* Ag2BaGeS4 in I-42m, tetragonal: HSE06 computed direct band gap 2.09 eV, computed Eg (with SOC) 1.64 eV; vs experiment: band gap 2.12 eV (tetragonal)
* CuPt2Sr3 (101) surface in Pnma, orthorhombic: RPBE (remark: on (101), next to Cu, Pt and Sr) dissociative adsorption barrier of gas-phase N2 (RPBE) 2.55 eV, transition-state energy ETS for dissociative adsorption of N2 with the RPBE functional 2.547 eV
* Y2CS in R-3m, gap: HSE06, wavelength: 589, thickness: 500: r2SCAN with independent particles and HSE06's gap, at long wavelengths n(0) (IPA) 3.55, Δn(ω→0) in the IPA 0.299
* Mo3Ni2O8 in P63mc, hexagonal: r2SCAN+U (remark: the magnetic order is undecided) maximum on-site magnetic moment 1.70 Bohr magnetons, Js 0.33 T, energy advantage of parallel spin alignment over the best alternative arrangement -1 meV per magnetic atom; vs experiment: ordered moment 1.47 μB (hexagonal, polar honeycomb M2Mo3O8 type, single crystal, for Ni, 2 K, single-crystal neutron diffraction)
* VMnO4 in C2/c, monoclinic: r2SCAN+U computed direct band gap 1.49 eV
* FeZrSi in Pnma, orthorhombic: r2SCAN E_f -0.70 eV per atom
* ScB3O6 in C2, monoclinic: HSE06 magnetic moment per atom 0.00 μB per atom
* ZnLiPS4 (101) surface in I-4, tetragonal: r2SCAN+rVV10 γ_surf 0.44 J m-2
* Mg2BiO4 in P2221, orthorhombic: HSE06 with spin-orbit coupling computed E_gap 1.40 eV
* Ni2SiO4 (100) surface in Fd-3m, cubic: r2SCAN+U NH3 adsorption energy at a metal or metalloid cation site -1.45 eV
* WVHf (110) surface in Imma, orthorhombic: r2SCAN γ_surf 2.80 J m-2
* zircon-type ScAsO4: r2SCAN computed E_gap 4.61 eV
* CoSm2BaO5 in Immm, orthorhombic: r2SCAN+U V/N 14.5 Å3/atom; vs experiment: volume 14.54 Å³/atom (diffraction)
* ZrSc4O (310) surface in C2/c, monoclinic: r2SCAN+rVV10 γ_surf 1.65 J m-2
* KAsO3 in P-1, triclinic: r2SCAN E_f -1.67 eV per atom
* FeScSi (101) surface in Pnma, orthorhombic: r2SCAN WF 3.34 eV
* Co3Mn2Th in P6/mmm, hexagonal: r2SCAN maximum on-site magnetic moment 3.17 Bohr magnetons, Js 1.33 T, absolute DOS spin polarization at EF 66 %, energy advantage of parallel spin alignment over the best alternative arrangement 54 meV per magnetic atom
* SnRh3B (110) surface in Pm-3m, cubic: r2SCAN WF 4.06 eV
* W3Ge4 in I4/mmm, tetragonal: r2SCAN average vacancy-set energy 1.72 eV
* Ir3S8 in R-3, rhombohedral: r2SCAN crystal density 7.53 g/cm3, energy relative to the most stable decomposition products -13 meV per atom, cohesion energy 4.53 eV per atom
* GaFeMgO4 in Imma, orthorhombic: HSE06 E_f -2.13 eV per atom
* Pd3CaB in Pm-3m, cubic, NM calculation: r2SCAN+rVV10 computed E_gap 0.00 eV
* NiGeTeO6 (201) surface in P42nm, tetragonal: r2SCAN+U (remark: may be polar) γ_surf 1.50 J m-2
* RbErTe2 in R-3m, (10-14) surface: the study of adsorption in HSE06 (starting from r2SCAN+rVV10's structures) energy of adsorption of CO from the Heyd–Scuseria–Ernzerhof (HSE06) functional -0.51 eV
* Ni6ScGe4 (20-21) surface in P-6m2, hexagonal: r2SCAN (remark: on the NiGe side of (20−21), C next to Ni, O to Ge, Ni and Sc) r2SCAN final-state (FS) energy of CO2 split into neighbouring adsorbates -1.98 eV
* BiNaGeTe3 in P3m1, trigonal, neutral Te vacancy defect (VTe): r2SCAN+rVV10 change in net spin moment caused by a single vacancy 0.00 Bohr magnetons
* Ga3Cu2Na in Cmcm, orthorhombic: r2SCAN shear modulus G 32 GPa, modulus of elasticity 83 GPa
* CaPd4Ge2 in P42/mnm: r2SCAN E_f -0.68 eV per atom
* ZnGdGe in P63/mmc, hexagonal: r2SCAN+rVV10 V/N 20.3 Å3/atom
* Ir8Cu8Sr15LiO48 in P1, triclinic: r2SCAN+U crystal density 7.01 g/cm3, energy relative to the most stable decomposition products 16 meV per atom, density of states at the Fermi level 0.12 per eV per atom
* Mg3ZnS4 in Pmn21: DD-RSH-CAM with spin-orbit coupling computed smallest vertical gap relative to the band gap Eg, both from DD-RSH-CAM 0.00 eV
* Ba2Sb2O7 in Imma, (211) surface: r2SCAN+rVV10 γ_surf 1.32 J m-2